Simulation summary

Task: estimate the rev-vdW-DF2 result for TaMoS3Se [P3m1].
Answer: unit-cell edge length a 3.276 angstrom, c-axis length 12.44 angstrom, mass density 6.489 g cm⁻³, average nearest-neighbor distance ⟨d_NN⟩ 2.466 angstrom, shortest Ta nearest-neighbour distance 2.451 angstrom and longest Ta bond length in the first coordination shell 2.586 angstrom

Q: What does r²SCAN give for La2ScTiO6 [P4/mmm] (under 3 GPa pressure) (remark: doubtful)?
A: The highest spin moment of any atom is 0.521 μ_B.

Task: estimate the PBEsol result for TaNbN2 [P3m1] (at 10 GPa).
Answer: DOS within ~0.4 eV of E_F 0.296 states/eV per atom

Q: What does PBE give for CaZnF4 [I41/amd]?
A: The average volume per atom is 12.4 Å³/atom.
In experiments on CaZnF4 (I41/a), the volume is 13.00 Å³/atom (diffraction).

Task: estimate the LDA result for Hf3SSe5 [R3] ((0001) plane strained biaxially by -1%).
Answer: conduction-band effective mass 0.41 m_e

Q: What does PBEsol give for ordered In0.2Ga0.4Al0.4Sb [Imm2] ((100) plane strained biaxially by -1%)?
A: The unit-cell edge length a is 4.427 angstrom, the b is 4.357 angstrom, the c-axis length is 30.73 angstrom, the mass density is 5.139 g cm⁻³, the average nearest-neighbor distance ⟨d_NN⟩ is 2.663 angstrom and the shortest Sb nearest-neighbour distance is 2.648 angstrom.

Task: estimate the PBE result for La5YO9 [P3m1] ((0001) plane strained biaxially by -2.4%).
Answer: strain energy 14.24 meV atom⁻¹ and mean in-plane stress (negative in compression) -5.968 GPa

Task: estimate the r²SCAN result for cuprous aluminum tetrachloride [P-42c].
Answer: conduction-band effective mass 0.41 m_e

Q: What does r²SCAN give for ordered In0.5Al0.5As0.5Sb0.5 [Pm] (at the lattice parameters of InGaAsSb)?
A: The average nearest-neighbor distance ⟨d_NN⟩ is 2.585 angstrom and the average of the 4 shortest interatomic distances from the Al site is 2.607 angstrom.

Task: estimate the LDA result for stannous fluoride [Fm-3m] (at the lattice parameters of PbF2).
Answer: average nearest-neighbor distance ⟨d_NN⟩ 2.514 angstrom and average of the 8 shortest interatomic distances from the Sn site 2.514 angstrom

Q: What does PBE give for cubic perovskite lanthanum aluminate?
A: The frequency of the lowest Γ-point optical mode (negative values denote imaginary frequencies) is 135.0 1/cm.

Q: What does PET-MAD-S 1.6 (machine-learned potential) give for a sheet of cadmium iodide (remark: without LO-TO splitting)?
A: The highest optical phonon frequency at Γ is 145 1/cm.

Q: What does LDA give for Mg2ZrSnO6 [P4/mmm]?
A: The conduction-band effective mass is 0.26 m_e.

Q: What does rev-vdW-DF2 give for Ge2As2Te5 [P-3m1] (+1% uniaxial strain along [11-20])?
A: The strain energy is 0.578 meV atom⁻¹ and the tension-positive uniaxial stress is 0.673 GPa.

Q: What does PBEsol give for CaLaCo2O6 [Fm-3m]?
A: The ΔH_f is -2.09 eV per atom.

Task: estimate the PBEsol result for Ag3Cu3Ga2 [P-6m2].
Answer: average volume per atom 14.4 Å³/atom

Task: estimate the rev-vdW-DF2 result for mercuric chloride [R-3m].
Answer: average volume per atom 25.9 Å³/atom
In experiments on HgCl2 (Pnma), the volume is 27.37 Å³/atom (diffraction).

Q: What does PBE give for HfZrSi2O8 [I-4]?
A: The unit-cell edge length a is 4.759 angstrom, the c-axis length is 10.57 angstrom, the mass density is 6.297 g cm⁻³ and the average nearest-neighbor distance ⟨d_NN⟩ is 1.746 angstrom.

Q: What does LDA give for Nb2W3C2N3 [Pm] ((010) plane strained biaxially by +1%)?
A: The unit-cell edge length a is 5.074 angstrom, the b is 2.807 angstrom, the c-axis length is 7.747 angstrom, the mass density is 12.79 g cm⁻³, the average nearest-neighbor distance ⟨d_NN⟩ is 2.184 angstrom and the shortest N nearest-neighbour distance is 2.165 angstrom.

Task: estimate the RPBE result for ordered PbS0.5Se0.5 [R-3m] (under +3% shear between [1-100] and [0001]).
Answer: strain energy 3.332 meV atom⁻¹ and shearing stress 1.210 GPa

Task: estimate the r²SCAN result for SrAl2HfO6 [P4/mmm].
Answer: ΔH_f -3.26 eV per atom

Q: What does rigid-ion Morse (force field) give for a sheet of NiO (+2.4% uniaxial strain in its plane, at right angles to a shortest lattice vector)?
A: The strain energy is 6.893 meV atom⁻¹ and the 2D uniaxial stress σ (positive in tension) is 2.180 N/m.

Task: estimate the LDA result for Rb4TiSe4 [P-43m].
Answer: computed bandgap 2.11 eV

Q: What does HSE06 give for delafossite YCuO2 [R-3m]?
A: The computed bandgap is 3.99 eV.
In the lab, YCuO2 (phase not stated) shows an optical gap of 3.5 eV.